Calculated properties

At the HSE06+BSE level, theta-Al2O3 (ε_biax = +2% in the (001) plane) shows a ground-state direct-exciton binding energy of 0.523 eV, an E_opt (first bright exciton) of 5.934 eV and a n at 589 nm including e–h interaction of 1.772. When unstrained Al2O3 (R-3c) is measured, the exciton binding is 0.13 eV (from a model of the critical points, by vacuum ultraviolet spectroscopy). When unstrained Al2O3 (phase not stated) is measured, the refractive index is 1.76 (at 760 nm).
According to PBE0, Al4SiC4 (P63mc) (+3% uniaxial strain along [1-100]) has a calculated E_g of 2.42 eV. As measured, unstrained Al4SiC4 (hexagonal, P63mc) has a band gap of 2.4 eV (single crystal, UV-Vis-NIR transmittance).
At the PET-OMat-S+D3(BJ) (machine-learned potential) level, InAlS3 (#160) (ε_biax = +2.25% in the (0001) plane, all other strains zero) shows a strain energy of 9.482 meV atom⁻¹ and an average in-plane stress (σ_xx + σ_yy)/2 (tensile > 0) of 3.035 GPa.
At the DFT-r2SCAN level, Ge3Sb4 (#227) shows a volumetric mass density of 5.864 g/cm³, a mean nearest-neighbour (NN) spacing of 2.718 Å, an a of 11.69 Å and an average Sb-site bond length (4 nearest neighbors) of 2.801 Å.
At the PET-MAD-S 1.6 (machine-learned potential) level, KLiCdTe2 (P3m1) shows a min. optical phonon freq. at Γ (imag. as negative) of 39.92 cm⁻¹, a direction-averaged lattice contribution to the thermal conductivity at 300 K of 1.668 W m-1 K-1, an in-plane (⊥ c) lattice thermal conductivity at 300 K of 2.018 W m-1 K-1, a lattice thermal conductivity parallel to c (300 K) of 0.968 W m-1 K-1 and a κ_l,avg (300 K, no isotope scattering) of 1.692 W m-1 K-1.
At the rVV10 level, AlGaSe2 (Cm) shows a min. optical phonon freq. at Γ (imag. as negative) of 51.74 cm⁻¹.
According to DFT (LDA), Ti4TaC4 (#87) has a DOS within ~0.2 eV of E_F of 0.423 states/eV per atom.
According to PET-MAD-S 1.6 (machine-learned potential), MgGa2SnAs4 (I-42m) has an elastic constant C44 of 39.03 GPa, a Poisson's ratio (Hill) of 0.276, a polycrystalline longitudinal elastic wave velocity v_l of 4.485 km s⁻¹, a polycrystalline transverse sound velocity of 2.494 km s⁻¹ and a Debye temperature (elastic) of 281.8 K.
At the optB86b-vdW level, ZnCdSSe (Cm) (remark: doubtful: it includes the strain energy of another functional's geometry) shows an enthalpy of formation of -0.69 eV atom⁻¹.
At the PBEsol+U level, AgCuGa2O4 (#187) shows an electron effective mass m* of 0.35 m0.
According to DFT-PBEsol, ScSb2InO6 (#146) has a volume per atom of 14.7 Å3/atom.
According to HSE06+D3(BJ), Hg3As2I2 (#2) has an enthalpy of formation of -0.24 eV atom⁻¹.
At the DFT-r2SCAN level, Ti3C2N (#139) shows a DOS within ~0.2 eV of E_F of 0.250 states/eV per atom, a free-carrier plasma energy averaged over all directions of 5.323 eV, a ħω_p,ab of 5.298 eV, a c-axis Drude plasma frequency of 5.373 eV, a direction-averaged ρλ of 11.89 10⁻¹⁶ Ω m² and a (ρλ)_ab of 11.96 10⁻¹⁶ Ω m².
According to DFT-r2SCAN, NaCd2AlS4 (#121) (remark: without LO-TO splitting) has a highest optical phonon frequency at Γ of 442 cm⁻¹.
At the DFT-r2SCAN level, VNbO4 (Cmm2) shows a volume per atom of 11.0 Å3/atom.
At the DFT-PBEsol level, Zr2Ti2GeSi (#99) (remark: without LO-TO splitting) shows a highest optical phonon frequency at Γ of 347 cm⁻¹.
According to r2SCAN+rVV10, Fe2InPb (#44) has a DOS within ~0.4 eV of E_F of 0.506 states/eV per atom, a spin polarization near the Fermi level of -24.75 % and a highest spin moment of any atom of 2.737 Bohr magnetons.
At the PET-MAD-S 1.6 (machine-learned potential) level, IrCu2 (#164) (remark: without LO-TO splitting) shows a highest optical phonon frequency at Γ of 240 cm⁻¹.
At the DFT-r2SCAN level, Mg2Y2Au2AgZn (#115) shows a volumetric mass density of 8.090 g/cm³, a mean nearest-neighbour (NN) spacing of 2.972 Å, an a of 4.862 Å, a c-axis lattice parameter of 6.890 Å and an average Y-site bond length (8 nearest neighbors) of 2.980 Å.
According to DFT-PBEsol, HgSnSe2 (#123) has a Debye temperature (elastic) of 194.1 K.
At the GFN1-xTB (tight binding) level, In4PAs2Sb (#115) (remark: without LO-TO splitting) shows a highest optical phonon frequency at Γ of 326 cm⁻¹.
According to LDA+SOC, MnPbAl2 (#139) (in the unit cell of MnGaAl2) has a DOS within ~0.2 eV of E_F of 0.833 states/eV per atom, a highest spin moment of any atom of 1.675 Bohr magnetons and a maximum on-site orbital magnetic moment (absolute value) of 0.008 Bohr magnetons.
According to DFT-PBEsol, MgHg2ZnTe4 (#156) (sheared by +3.38% between the [11-20] and [0001] axes) has a min. optical phonon freq. at Γ (imag. as negative) of 18.40 cm⁻¹.
At the HSE06+D3(BJ) level, In2Sb2S3Se3 (#160) (ε_biax = +2% in the (0001) plane, all other strains zero) shows a calculated E_g of 1.26 eV.